{"formula": "wurtzite cadmium selenide", "xc": "PBE+D3", "stiffness matrix element C33 [GPa]": 76.94, "stiffness matrix element C44 [GPa]": 9.88, "Poisson's ratio from the Hill-averaged bulk and shear moduli": 0.395, "polycrystalline P-wave velocity [km/s]": 3.472, "transverse elastic wave velocity in the polycrystal [km/s]": 1.445, "elastic Debye temperature θ_D [K]": 158.7, "measured": "C33 = 84.3 GPa (hexagonal, single crystal, 298 K), C44 = 13.2 GPa (at room temperature, on a single crystal), Poisson's ratio = 0.37, longitudinal speed of sound = 3.63 km/s, transverse speed of sound = 1.622 km/s (polycrystal, 295 K, ultrasonic pulse-echo), Debye temperature = 181 K"}